First-principles data

| compound | space group | system | measured | method | remark | result |
|---|---|---|---|---|---|---|
| In₄NP₃ | Amm2 | Ru_{In} (next to 4 P), 1 of 16 replaced | - | r²SCAN | - | a 3.984 Å; lattice parameter b 8.050 Å; cell parameter along the c axis 11.27 Å; average of the 4 shortest interatomic distances from the doping site 2.235 Å; relative change in volume per atom -1.641 % |
| ScSH | P-6m2 | Cd_{Sc}, 1 of 8 replaced | - | r²SCAN | - | a 3.533 Å; cell parameter along the c axis 3.544 Å; average of the 3 shortest interatomic distances from the doping site 2.125 Å; relative change in volume per atom 2.452 % |
| TiHfPb₂O₆ | Cm | - | - | r²SCAN | - | a 5.930 Å; lattice parameter b 5.773 Å; cell parameter along the c axis 7.950 Å |
| TiZr₃S₈ | - | nanosheet | - | r²SCAN | - | a 7.263 Å; geometric thickness (center to center of the outermost atoms) 2.917 Å |
| AsP | R-3m | Te_{P}, 1 of 26 replaced | - | r2SCAN+D3(BJ) | - | a 3.555 Å; cell parameter along the c axis 22.26 Å; average of the 3 shortest interatomic distances from the doping site 2.667 Å; relative change in volume per atom 0.975 % |
| KSrNb2O6 | Cmmm | S substituting for O (site 2 of 2), 1 in 18 | - | r²SCAN | - | a 8.387 Å; lattice parameter b 8.024 Å; cell parameter along the c axis 4.007 Å; average of the 2 shortest interatomic distances from the doping site 2.282 Å; relative change in volume per atom 4.109 % |
| CuLa₂Si | R3m | - | - | r²SCAN | - | a 4.213 Å; cell parameter along the c axis 18.55 Å |
| chalcopyrite copper gallium ditelluride | I-42d | As_{Ga}, 1 of 8 replaced | - | r²SCAN | - | a 6.057 Å; cell parameter along the c axis 12.06 Å; average of the 4 shortest interatomic distances from the doping site 2.801 Å; relative change in volume per atom 1.219 % |
| AlIn₅As₄Sb₂ | P3m1 | - | - | r²SCAN | - | a 4.362 Å; cell parameter along the c axis 21.63 Å |
| Pb7HgTe8 | Pmmm | Se substituting for Te (site 1 of 5), 1 in 16 | - | r²SCAN | - | a 4.569 Å; lattice parameter b 6.485 Å; cell parameter along the c axis 18.22 Å; average of the 6 shortest interatomic distances from the doping site 3.146 Å; relative change in volume per atom -1.039 % |
| Si₃CGe₂ | P3m1 | Sn_{Ge} (site 1 of 2), 1 of 8 replaced | - | r²SCAN | - | a 3.681 Å; cell parameter along the c axis 9.151 Å; average of the 4 shortest interatomic distances from the doping site 2.475 Å; relative change in volume per atom 2.506 % |
| cubic Laves phase Rh₂Yb | - | Ir_{Rh}, 1 of 16 replaced | - | GGA-PBEsol | - | a 7.410 Å; average of the 6 shortest interatomic distances from the doping site 2.616 Å; relative change in volume per atom 0.103 % |
| Sn₄ZrS₁₀ | C2/m | - | - | r2SCAN+D3(BJ) | - | a 22.36 Å; lattice parameter b 3.659 Å; cell parameter along the c axis 8.763 Å; calculated density 4.257 g/cc; avg. NN distance rNN 2.562 Å; lattice parameter β (conventional cell) 105.2 deg |
| ZrBaP₂ | R-3m | - | - | r²SCAN | - | a 3.993 Å; cell parameter along the c axis 21.73 Å; calculated density 4.822 g/cc; avg. NN distance rNN 2.830 Å; minimum atomic pair distance r_min 2.712 Å |
| Mo2AlC | R3m | - | - | r²SCAN | - | a 3.000 Å; cell parameter along the c axis 20.32 Å; calculated density 7.262 g/cc; avg. NN distance rNN 2.275 Å; minimum atomic pair distance r_min 2.112 Å |
| TaYN₂ | Pnma | La_{Y}, 1 of 8 replaced | - | r²SCAN | - | a 5.683 Å; lattice parameter b 3.251 Å; cell parameter along the c axis 11.02 Å; average of the 7 shortest interatomic distances from the doping site 2.543 Å; relative change in volume per atom 1.492 % |
| orthorhombic perovskite lanthanum yttriate | - | - | a = 5.89, b = 6.086, c = 8.511 Å (orthorhombic perovskite, Pbnm setting, on the paper's own axes) | GGA-PBEsol | - | a 6.043 Å; lattice parameter b 8.472 Å; cell parameter along the c axis 5.841 Å |
| tin(IV) sulfide | R-3m | - | a = 3.64, c = 53 Å (rhombohedral R-3m) | r2SCAN+D3(BJ) | - | a 3.661 Å; cell parameter along the c axis 53.57 Å |
| Al₅GaAs₄Sb₂ | P2 | - | - | r²SCAN | - | a 5.843 Å; lattice parameter b 5.845 Å; cell parameter along the c axis 9.224 Å |
| SnSi₄ | I-4m2 | Co_{Si} (site 3 of 5), 6.25% Co-doped | - | r²SCAN | - | a 3.981 Å; cell parameter along the c axis 28.06 Å; average of the 4 shortest interatomic distances from the doping site 2.338 Å; relative change in volume per atom -2.079 % |
| InCu₄ | C2/c | Sn_{In}, 1 of 6 replaced | - | r²SCAN | - | a 6.659 Å; lattice parameter b 12.53 Å; cell parameter along the c axis 4.067 Å; average of the 13 shortest interatomic distances from the doping site 2.749 Å; relative change in volume per atom 0.136 % |
| NiCaPN | P4/nmm | - | - | r²SCAN | - | a 3.639 Å; cell parameter along the c axis 8.119 Å; calculated density 4.440 g/cc; avg. NN distance rNN 1.967 Å; minimum atomic pair distance r_min 1.639 Å |
| Ta₂Nb₃V₂C₇ | R3m | N_{C} (site 5 of 7), 4.76% N-doped | - | r²SCAN | - | a 3.114 Å; cell parameter along the c axis 52.99 Å; average of the 6 shortest interatomic distances from the doping site 2.275 Å; relative change in volume per atom 0.196 % |
| Ge₂MnSe₄ | R-3m | - | - | r2SCAN+rVV10 | - | a 3.711 Å; cell parameter along the c axis 38.55 Å |
| RhNiSi4 | C2/m | - | - | r²SCAN | - | a 6.737 Å; lattice parameter b 3.889 Å; cell parameter along the c axis 6.789 Å; calculated density 5.423 g/cc; avg. NN distance rNN 2.357 Å; mean nearest-neighbour (NN) distance of silicon for a coordination number of 4 2.389 Å |
| Pt₄MoW | P4/mmm | - | - | r²SCAN | - | a 2.766 Å; cell parameter along the c axis 11.98 Å; calculated density 19.21 g/cc; avg. NN distance rNN 2.732 Å; minimum atomic pair distance r_min 2.732 Å |
| Hg₄Au₃AgS₄ | P-1 | - | - | GGA-PBEsol | - | a 6.254 Å; calculated density 9.546 g/cc; avg. NN distance rNN 2.354 Å; mean nearest-neighbour (NN) distance of sulfur for a coordination number of 3 2.359 Å |
| Ni3Se4O10Cl2 | C2/m | - | a = 7.17, b = 13.7, c = 5.63 Å (powder, rotation electron diffraction, on the paper's own axes) | HSE | not the ground state | a 7.351 Å; lattice parameter b 13.87 Å; cell parameter along the c axis 5.801 Å; lattice parameter β (conventional cell) 107.6 deg |
| In₂ZnS₂Se₂ | P1 | - | - | r²SCAN | - | a 5.600 Å; lattice parameter b 5.647 Å; cell parameter along the c axis 6.927 Å |
| NiCo₂Y₃ | P4/mmm | - | - | r²SCAN | - | a 3.391 Å; cell parameter along the c axis 10.10 Å; calculated density 6.340 g/cc; avg. NN distance rNN 2.917 Å; minimum atomic pair distance r_min 2.904 Å |
| Li2TaO3 | C2/m | - | - | r²SCAN | - | a 5.231 Å; lattice parameter b 8.788 Å; cell parameter along the c axis 5.238 Å |
| Al₆As₅Sb | Pm | - | - | r²SCAN | - | a 7.055 Å; lattice parameter b 4.075 Å; cell parameter along the c axis 9.978 Å |